DFT results

C6H14CuN8O10 (P-1) by r2SCAN+rVV10 => V/N 9 Å³ per atom
Ba1 Gd2 O5 Zn1 (Pnma) by r2SCAN => V/N 14 Å³ per atom [observed: volume 14.34 Å³/atom (diffraction)]
Cr1 K1 N1 O9 U1 (P2_1/c) by r2SCAN => V/N 16 Å³ per atom
Nb2 Ru5 Si1 (Pbam) by r2SCAN => V/N 14 Å³ per atom
Au5 Cd1 Li6 (Immm) by r2SCAN => V/N 15 Å³ per atom
W3O8 (Pbam) by r2SCAN+U => V/N 13 Å³ per atom
Ag7 Al3 Sr2 (P2/m) by r2SCAN => V/N 21 Å³ per atom
Ba1 Ru1 Zn3 (Imma) by r2SCAN => V/N 22 Å³ per atom
Li1 S4 U1 Zr1 (Imma) by r2SCAN => V/N 24 Å³ per atom
Ga1 Pt1 S1 (P2_1) by r2SCAN => V/N 17 Å³ per atom
Ga4 Ru4 Y3 (I-43m) by r2SCAN => V/N 20 Å³ per atom
Ca1 Cl1 O2 Tl1 (P2_1/m) by r2SCAN => V/N 21 Å³ per atom
Ca1 Ge2 Rh1 (Cmcm) by r2SCAN => V/N 19 Å³ per atom
C10H10CoF6O5 (P-1) by r2SCAN+rVV10 => V/N 10 Å³ per atom
BaIrSnGe2 (I4mm) by r2SCAN => V/N 23 Å³ per atom
Au3 Hf2 Pt1 (P4mm) by r2SCAN => V/N 18 Å³ per atom
Ba2 Se4 Sn1 Sr1 (P2/m) by r2SCAN+rVV10 => V/N 32 Å³ per atom
Au1 Ga1 V1 (C2/m) by r2SCAN => V/N 16 Å³ per atom
InVF3 (C2/m) by r2SCAN+U+rVV10 => V/N 17 Å³ per atom
Mn1 Rh5 S1 (P4/mmm) by r2SCAN => V/N 14 Å³ per atom
ordered NiGa0.5Al0.5 (P4/mmm) by r2SCAN => V/N 12 Å³ per atom
Ba1 Pb1 Pd1 Tl1 (Cmc2_1) by r2SCAN => V/N 29 Å³ per atom
Li2SrPbSb2 (P-3m1) by r2SCAN+rVV10 => V/N 26 Å³ per atom
C15H10BrClO3 (P-1) by r2SCAN+rVV10 => V/N 11 Å³ per atom